DFT results

Compound; Symmetry; System; Functional; Computed smallest direct gap [eV]; measured
Zn2STe; R3m; +0.8% biaxial strain in the (0001) plane; HSE06@PBE; 1.152; -
rhombohedral Zn3InAlO6; No. 160; -1% biaxial strain in the (0001) plane; HSEsol; 2.969; -
tetragonal Tl2In2IClBr2; No. 99; -2.4% uniaxial strain along [110]; HSE06@PBE; 2.012; -
rhombohedral MgZnO2; No. 160; -4.5% biaxial strain in the (0001) plane, other dimensions held; DFT-PBEsol; 1.728; MgZnO2 (alloy, P63mc): band gap 4.5 eV (film)